{"formula": "monoclinic CsH₂PO₄", "sg": "P2₁/m", "case": "-0.75% equibiaxial strain in (001)", "xc": "DFT-PBE", "volume [Å³/atom]": 15.2, "measured": "unstrained CsH2PO4 (P21/m): volume = 14.67 Å³/atom (diffraction)"}
{"formula": "YLaO₃", "sg": "P3m1", "xc": "HSE06@PBE", "theoretical band gap [eV]": 5.92}